Bi3GaZr2 [P-4m2, no. 115] / GGA-PBEsol / lowest optical phonon at the zone centre (negative if imaginary): 63.42 cm⁻¹
AuCs2As [Cmcm, no. 63] / HSE / volume: 37.7 Å³ per atom
MgRbH2F [P4/mmm, no. 123] / DFT-LDA / bulk modulus: 52 GPa
IGZO [R3m, no. 160], +3% shear strain between [0001] and [11-20] / evGW0@PBEsol / calculated band gap: 3.17 eV; vs experiment: unstrained InGaZnO4 (R-3m): band gap = 3.27 eV (powder, optical gap)
Al2In4PSb5 [P3m1, no. 156], -3% biaxial strain in the (0001) plane / r²SCAN (remark: without LO-TO splitting) / highest zone-center phonon: 343 cm⁻¹
CrB-type YGe [Cmcm, no. 63], -3.6% uniaxial strain along [100] / optB88-vdW (remark: without LO-TO splitting) / highest zone-center phonon: 203 cm⁻¹
Ag5W [R32, no. 155] / GGA-PBEsol / bulk modulus: 152 GPa
Ge3TiO8 [Pmmm, no. 47] / TASK / calculated smallest direct gap: 2.289 eV
ZnIrNbMg [F-43m, no. 216] / HSE / formation energy: -0.42 eV per atom
L10 manganese aluminum, +1% uniaxial strain along [100], other dimensions held / r²SCAN / density of states within about 0.2 eV of the Fermi level: 0.524 states/eV per atom / mean Fermi velocity: 5.280 10⁵ m/s / spin polarisation near the Fermi level: -45.24 % / largest spin moment on one atom: 2.908 μB / energy relative to the unstrained cell: 1.182 meV/atom / uniaxial stress, positive in tension: 2.767 GPa; vs experiment: unstrained MnAl (τ, P4/mmm): ordered moment = 1.94 μB (for Mn)
Ga2Pt2ScSr [P-3m1, no. 164] / HSE / calculated band gap: 0.00 eV
ordered Mg0.625Cd0.125Zn0.25O [P4/mmm, no. 123] / DFT-LDA / calculated smallest direct gap: 2.543 eV
SnPt2S2Te2Se2 [Cm] / rVV10 / bulk modulus: 44 GPa
In3Ga2P3Bi2 [R3m, no. 160] / HSE / calculated band gap: 0.00 eV
Mo8Ta [I4/mmm, no. 139] / HSE / lowest optical phonon at the zone centre (negative if imaginary): 131.2 cm⁻¹
BaTl2Te4 [Cccm] / TM / density of states within about 0.4 eV of the Fermi level: 0.109 states/eV per atom
TiNbZrN3 [P-3m1, no. 164] / optB86b-vdW / density of states within about 0.4 eV of the Fermi level: 0.328 states/eV per atom
CoHfGe2 [P4/nmm, no. 129], +4.5% biaxial strain in the (110) plane, other dimensions held / GGA-PBEsol (remark: without LO-TO splitting) / highest zone-center phonon: 286 cm⁻¹
TiNbMoSi6 [P2] / GGA-PBEsol / lowest optical phonon at the zone centre (negative if imaginary): 149.3 cm⁻¹ / electron-phonon coupling constant λ: 0.288 / electrons' mean free path at 300 K: 8.578 nm
MgPb2Zn2S5 [R3m] / HSE / calculated smallest direct gap: 1.927 eV / hole mass (harmonic mean over directions): 0.381 m_e
NaGeAs [R3m, no. 160] / optB88-vdW / volume: 23.7 Å³ per atom
Lu2O2S [P-3m1] / WC (remark: doubtful: it includes the strain energy of another functional's geometry) / formation energy: -3.21 eV per atom
rhombohedral bismuth [R-3m, no. 166] / GGA-PBEsol / volume: 34.6 Å³ per atom; vs experiment: volume = 35.38 Å³/atom (diffraction)
In2Ba [P6/mmm, no. 191] / r²SCAN / volume: 36.3 Å³ per atom